formula	space group	system	method	remark	net spin moment [Bohr magnetons per atom]	measured
monoclinic MgVI$_{4}$	C2/m, #12	spins parallel	PBEsol+SOC	-	0.50	-
cubic WCo$_{7}$	Fm$\bar{3}$m, #225	on the lattice of WCu7	PBEsol	-	1.05	-
tetragonal CoPt$_{2}$	I4/mmm, #139	on the lattice of CoCu2	PBEsol	-	0.66	-
cubic Mn$_{3}$Ga	Fm$\bar{3}$m, #225	-	LDA	-	0.03	Mn3Ga (cubic D0_3, Fm-3m): saturation moment per atom = 0.133 μB (film, 300 K, on V-buffered MgO, possible atomic disorder)
Y3TiN	Pm-3m	-	PBEsol	doubtful	0.52	-
NiCoPd3Al	P-6m2	-	TASK	-	0.49	-
orthorhombic MoAl$_{2}$SbO$_{8}$	Cmmm, #65	-	HSE06	not the ground state	0.08	-
Sr2La2NiW2O12	R-3m	-	PBEsol	-	0.11	Sr2La2NiW2O12 (R-3): saturation moment per atom = 0.1016 μB (powder, 2 K, SQUID saturation magnetization)